Calculated properties

When orthorhombic AlBP2 (space group Pmn21) (under uniaxial strain of +2.25% in the [100] direction) is calculated with HSE06, the theoretical smallest direct gap is 1.349 eV.
When orthorhombic ordered Hg0.25Mg0.75Te (space group Amm2) is calculated with r2SCAN, the lattice constant a is 4.607 Å, the unit cell dimension b is 9.182 Å, the lattice parameter c is 12.93 Å, the density is 4.758 g/cc, the mean nearest-neighbour (NN) spacing is 2.803 Å and the shortest Hg–neighbor distance in the first coordination shell is 2.845 Å.
When trigonal La4Y2O9 (space group P-3m1) is calculated with r2SCAN (remark: without LO-TO splitting), the top zone-centre optical mode is 566 cm-1.
Experiment gives Co2B (I4/mcm) an ordered moment of 0.81 μB (single crystal, for Co, magnetometry). When tetragonal dicobalt boride (space group I4/mcm) is calculated with r2SCAN+rVV10, the near-Fermi-level density of states (DOS, window half-width ≈ 0.4 eV) is 0.649 states/eV per atom, the spin polarization near EF is -59.93 % and the largest local magnetic moment (spin contribution) is 1.431 Bohr magnetons.
We ran r2SCAN+SOC on tetragonal TaVAl2 (space group P4/mmm) and found that its average volume per atom is 15.4 A^3/atom.
We ran r2SCAN-L on cubic TaGe (space group P213) and found that its near-Fermi-level density of states (DOS, window half-width ≈ 0.2 eV) is 0.309 states/eV per atom.
When Na2InRhCl6 (space group R3) (on the lattice of Na2LiRhCl6) is calculated with DD-r2SCANH, the magnetic moment per atom is 0.20 μ_B/atom.
When Ta4Pt (space group Fmmm) is calculated with BEEF-vdW, the near-Fermi-level density of states (DOS, window half-width ≈ 0.4 eV) is 1.026 states/eV per atom.
We ran r2SCAN on hexagonal YVB4 (space group P6/mmm) and found that its average volume per atom is 9.7 A^3/atom.
When triclinic SrCaCl2Br2 (space group P-1) is calculated with PBEsol, the minimum optical phonon frequency ω_min at the Γ point (imaginary modes negative) is 59.49 cm-1, the direction-averaged optical dielectric constant is 3.189 and the orientationally averaged refractive index in the long-wavelength limit is 1.786.
We ran PBEsol+DMFT on tetragonal LaNiGe3 (space group I4mm) and found that its max. long-lived d moment (PM state) is 0.010 Bohr magnetons, its maximum equal-time d-shell moment is 0.978 Bohr magnetons and its quasiparticle mass enhancement is 1.052.
When tetragonal ordered CdS0.5Se0.5 (space group I41/amd) is calculated with LDA, the near-Fermi-level density of states (DOS, window half-width ≈ 0.4 eV) is 0.281 states/eV per atom.
When unstrained ZrTe (P-6m2) is measured, the volume is 23.68 Å³/atom (diffraction). We ran HSE06 on ZrTe (space group P-6m2) (-0.75% uniaxial strain along [11-20]) and found that its average volume per atom is 23.7 A^3/atom.
When monoclinic MnZnP2O7 (space group C2) is calculated with HISS, the magnetic moment per atom is 0.45 μ_B/atom.
We ran r2SCAN+D3(BJ) on alpha-Bi2SeO5 (under uniaxial strain of +1.6% in the [001] direction) (remark: without LO-TO splitting) and found that its top zone-centre optical mode is 817 cm-1.
When cubic Zr3FeO (space group Pm-3m) is calculated with r2SCAN (remark: not the ground state), the ΔEf is -1.04 eV/atom.